First-principles data

Within PBE, AgRbO (space group I4/mmm) (-0.5% biaxial strain in the (001) plane) is found to have a mean atomic volume of 25.6 Å³ per atom. When unstrained AgRbO (I4/mmm) is measured, the volume is 23.74 Å³/atom (diffraction).